Volume: calculated and measured

### Sr5(BO3)3F (Pnma)
| source | value | notes |
|---|---|---|
| measured | 13.86 Å³/atom | diffraction |
| r2SCAN meta-GGA | 13.87 Å³/atom | calculated |

### MnNi3 (Pm-3m)
| source | value | notes |
|---|---|---|
| measured | 11.60 Å³/atom | diffraction |
| optB88-vdW | 11.2 Å³/atom | calculated |
| DFT-LDA | 10.32 Å³/atom | calculated |
| MACE-MPA-0 (machine-learned potential) | 11.44 Å³/atom | calculated |

### C4H9N5 (C2/c)
| source | value | notes |
|---|---|---|
| measured | 8.69 Å³/atom | 150 K, diffraction |
| PET-MAD-S 1.6+D3(BJ) (machine-learned potential) | 8.563 Å³/atom | calculated |
| HSE06+D3 | 8.534 Å³/atom | calculated |
| rVV10 | 8.507 Å³/atom | calculated |
| r²SCAN+D3(BJ) | 8.439 Å³/atom | calculated |
| optB88-vdW | 8.397 Å³/atom | calculated |

### C2H7AgN6O (P21/c)
| source | value | notes |
|---|---|---|
| measured | 9.47 Å³/atom | 296 K, diffraction |
| r²SCAN+rVV10 | 8.85 Å³/atom | calculated |

### monazite-type CeVO4
| source | value | notes |
|---|---|---|
| measured | 13.61 Å³/atom | diffraction |
| r²SCAN+U | 13.59 Å³/atom | calculated |

### Remeika phase Pr3Rh4Sn13
| source | value | notes |
|---|---|---|
| measured | 22.80 Å³/atom | diffraction |
| r2SCAN meta-GGA | 23.34 Å³/atom | calculated |

### NaVS2 (R3m)
| source | value | notes |
|---|---|---|
| measured | 16.98 Å³/atom | diffraction |
| DFT (PBE) | 18.41 Å³/atom | calculated |
| DFT (PBEsol) | 17.66 Å³/atom | calculated |
| MACE-MPA-0 (machine-learned potential) | 18.16 Å³/atom | calculated |
| r2SCAN meta-GGA | 18.17 Å³/atom | calculated |

### dehydroxylated pyrophyllite (Al2Si4O11)
| source | value | notes |
|---|---|---|
| measured | 13.06 Å³/atom | diffraction |
| measured | 13.02 Å³/atom | diffraction |
| DFT (PBE) | 14.42 Å³/atom | calculated |

### Fe2O3 (Pna21)
| source | value | notes |
|---|---|---|
| measured | 10.56 Å³/atom | diffraction |
| r²SCAN+U+rVV10 | 10.59 Å³/atom | calculated |
| r²SCAN+U | 10.68 Å³/atom | calculated |
| HSE06 hybrid DFT | 10.59 Å³/atom | calculated |

### cubic NaWO3
| source | value | notes |
|---|---|---|
| measured | 11.41 Å³/atom | diffraction |
| measured | 11.50 Å³/atom | diffraction |
| r2SCAN meta-GGA | 11.65 Å³/atom | calculated |
| SevenNet-l3i5 (machine-learned potential) | 12.55 Å³/atom | calculated |
| DFT-LDA | 11.28 Å³/atom | calculated |
| r²SCAN+U | 11.73 Å³/atom | calculated |
| DFT (PBE) | 12.01 Å³/atom | calculated |

### Cs2Hg3S4 (Ibam)
| source | value | notes |
|---|---|---|
| measured | 29.19 Å³/atom | 293 K, diffraction |
| PBE0 | 30.5 Å³/atom | calculated |
| r2SCAN meta-GGA | 30.13 Å³/atom | calculated |
| DFT-LDA | 27.24 Å³/atom | calculated |
| HSE06 hybrid DFT | 30.35 Å³/atom | calculated |
| DFT (PBEsol) | 28.73 Å³/atom | calculated |

### Ag3Ge5P6 (I-43m)
| source | value | notes |
|---|---|---|
| measured | 19.64 Å³/atom | diffraction |
| r²SCAN+rVV10 | 19.58 Å³/atom | calculated |
| HSE06 hybrid DFT | 19.86 Å³/atom | calculated |
| r2SCAN meta-GGA | 19.85 Å³/atom | calculated |